First-principles data

| Crystal | Symmetry | System | Method | Remark | net spin moment [Bohr magnetons per atom] | expt. |
|---|---|---|---|---|---|---|
| BaEuTi2O6 | I-42m | - | DFT-LDA | - | 0.68 | - |
| L21 CrFe2Al | - | - | DFT (r2SCAN) | - | 0.25 | saturation moment per atom = 0.3952 μB (2 K, SQUID) |
| tetragonal Fe | I4/mmm | -3% equibiaxial strain in (100) | DFT (PBEsol) | - | 0.00 | Fe (bct, I4/mmm): saturation moment per atom = 2.2 μB (40 K, 0.8 nm film on MgO(001), Au capped, polarised neutron reflection) |
| rhombohedral IrRhCo2 | R-3m | applied [0001]–[1-100] shear of +0.75% | DFT (PBE) | - | 0.90 | - |
| α-MnAs | P63/mmc | - | optB88-vdW | - | 1.35 | saturation moment per atom = 1.7 μB (NiAs type, 0 K) |
| L12 Pt3Ni | - | - | DFT (PBE) | doubtful | 0.24 | - |
| tetragonal MnFeNi | I4mm | +2.25% strain along [001], no Poisson relaxation | DFT (PBEsol) | not the ground state | 1.28 | - |
| CoCu2 | I4/mmm | +2% biaxial strain in the (110) plane, other dimensions held | DFT (PBEsol) | - | 0.54 | - |
| SnNiPF | P4/mmm | at 4 GPa | DFT-LDA | - | 0.17 | - |
| monoclinic Hf2WTiO8 | Pm | -0.8% equibiaxial strain in (001) | PW91 | - | 0.06 | - |
| monoclinic KMnP2S7 | C2 | - | DFT (r2SCAN) | - | 0.36 | - |
| orthorhombic Fe3NiB2 | Cmcm | -1% equibiaxial strain in (001) | DFT (r2SCAN) | - | 1.19 | - |